VCrNi8 (space group P4/m), -2.4% biaxial strain in the (001) plane by SevenNet-0 (machine-learned potential) -> lowest q = 0 optical phonon frequency ν_opt (minus sign if imaginary) 152.5 cm^-1
rhombohedral KNbO3 (space group R3m) by HSE06 -> volume per atom 12.9 Å3/atom [lab value: KNbO3 (P4mm): volume 12.98 Å³/atom (diffraction)]
ReNi8 (space group I4/mmm) by MACE-MPA-0 (machine-learned potential) (remark: without LO-TO splitting) -> highest-frequency Γ mode without LO–TO splitting 263 cm^-1
Hf2Sn2O (space group P-3m1) by HSE06 (remark: without LO-TO splitting) -> highest-frequency Γ mode without LO–TO splitting 377 cm^-1
GaAl2SbAs2 (space group Imm2) by MVS (remark: doubtful) -> harmonic average of the effective mass of holes over crystal directions 0.272 m_0
Ge2Si2C (space group R3m), +2.4% biaxial strain parallel to (0001) by LDA -> volume per atom 16.8 Å3/atom
MoZn8 (space group I4/mmm) by PET-OMat-S (machine-learned potential) -> volume per atom 14.7 Å3/atom
ordered MgLaAgSi1.5Ge0.5 (space group C2) by HSE06 -> theoretical electronic band gap 0.00 eV
Ba2WO5 (space group Pnma), uniaxial strain ∥ [001]: +2% by PET-MAD-S 1.6 (machine-learned potential) -> energy relative to the unstrained structure 2.176 meV per atom, tension-positive uniaxial stress 2.258 GPa
Ta2Ru (space group I4/mcm) by r2SCAN -> theoretical electronic band gap 0.00 eV
ordered CoIrSb2Te0.5Se1.5 (space group P1) by PBEsol -> Hill shear modulus 83.49 GPa, Hill Young's modulus EH 206.5 GPa, maximum phonon frequency at Γ (simulation cell) 281.6 cm^-1, formation energy referenced to the R3 phases of Ir4Sb4TeSe3 and Co4Sb4TeSe3 3.978 meV per atom, Poisson's ratio (Voigt–Reuss–Hill average) 0.237, vL (polycrystal) 4.971 km/s
ordered Sr0.5Ca1.5Ag3Ga (space group R3m) by r2SCAN -> lowest q = 0 optical phonon frequency ν_opt (minus sign if imaginary) 52.34 cm^-1
HfPdCuSi2 (space group I-4m2) by r²SCAN+rVV10 -> N(E) within ~0.2 eV of EF 0.252 states/eV per atom
Ba2MgS2I2 (space group I4/mmm) by HSE06 -> theoretical electronic band gap 3.22 eV
Ag2In2SnSb (space group P-4m2) by PBEsol -> ΔHf 0.00 eV atom⁻¹
Ga3NSbAs (space group Cc) by PET-OMAD-S (machine-learned potential) -> Hill shear modulus 45.43 GPa, Hill Young's modulus EH 113.7 GPa, maximum phonon frequency at Γ (simulation cell) 570.2 cm^-1, formation energy referenced to the Imm2 phases of Ga3NAs2 and Ga3NSb2 13.93 meV per atom, Poisson's ratio (Voigt–Reuss–Hill average) 0.252, vL (polycrystal) 4.819 km/s
ZrNbRu (space group I4mm), lattice parameters set to TaNbRu values by r2SCAN -> N(E) within ~0.2 eV of EF 0.413 states/eV per atom, Fermi-surface average of vF 6.260 10⁵ m/s
VNiSi (space group Imma) by r2SCAN -> ρ 6.571 g cm⁻³, average nearest-neighbour interatomic distance 2.410 angstrom, a 4.589 angstrom, b 4.749 angstrom, length of lattice vector c 6.388 angstrom, mean bond length between the V site and its 16 nearest neighbours 2.739 angstrom
InGaSe2 (space group P3m1), +1.5% shear strain between [11-20] and [0001] by RS-DDH -> theoretical electronic band gap 1.41 eV
Cs2WO2S2 (space group C2/c), -1.5% biaxial strain in the (001) plane by r²SCAN+rVV10+SOC -> energy relative to the unstrained structure 1.863 meV per atom, average in-plane stress (tensile positive) -0.741 GPa
Bi2Se3 (space group P21/m), -3% biaxial strain in the (100) plane by HSE06 -> volume per atom 31.7 Å3/atom [lab value: unstrained Bi2Se3 (R-3m): volume 28.38 Å³/atom (diffraction)]
PdAl2 (space group Fm-3m), ε_biax = +3.6% in the (001) plane, all other strains zero by MEAM (force field) -> lowest q = 0 optical phonon frequency ν_opt (minus sign if imaginary) 181.6 cm^-1
ordered Cs0.25K0.25Rb0.5MgBi (space group I4mm) by PBEsol (remark: without LO-TO splitting) -> highest-frequency Γ mode without LO–TO splitting 242 cm^-1
FePd3 (space group R-3m) by WC -> magnetic moment 1.05 μB/atom [lab value: FePd3 (Cu3Au type, Pm-3m): saturation moment per atom 1 μB (approximate value)]